Compound & Space group & System & Functional & Volume [Å³ per atom] & experiment \\
\hline
PtNi4CuAl6 & Pm & uniaxially strained by +1% along [010] & PET-OMat-S (machine-learned potential) & 13 & - \\
CsSrCl3 & Cm & +0.75% uniaxial strain along [100] & PBEsol & 36 & - \\
TiNbAlC & P-3m1 & uniaxially strained by +2.4% along [1-100] & LDA & 14 & - \\
AgIn & P4/mmm & biaxially strained by -0.5% in the (100) plane & PET-OMat-S (machine-learned potential) & 21 & - \\
Hf2ZrSnO8 & Cmmm & under 6 GPa & PET-OMat-S (machine-learned potential) & 12 & - \\
cubic SrTiO3 & Pm-3m & +3% uniaxial strain along [001] & PBE & 12 & unstrained SrTiO3 (Pm-3m): volume = 11.85 Å³/atom (diffraction) \\
B2 TiPt & Pm-3m & - & SevenNet-0 (machine-learned potential) & 16 & volume = 16.26 Å³/atom (diffraction) \\
SiO2 & P6322 & biaxially strained by +1.5% in the (11-20) plane & Tersoff (force field) & 17 & unstrained SiO2 (P3221): volume = 12.56 Å³/atom (298 K, diffraction) \\
TlVF4 & C2/c & - & PBE+U & 16 & - \\
ZrO2 & P42/nmc & - & WC & 11 & volume = 11.13 Å³/atom (diffraction) \\
B20 CoSi & - & - & PBE & 11 & - \\
La2FeScO6 & P4/mmm & - & SevenNet-0 (machine-learned potential) & 13 & - \\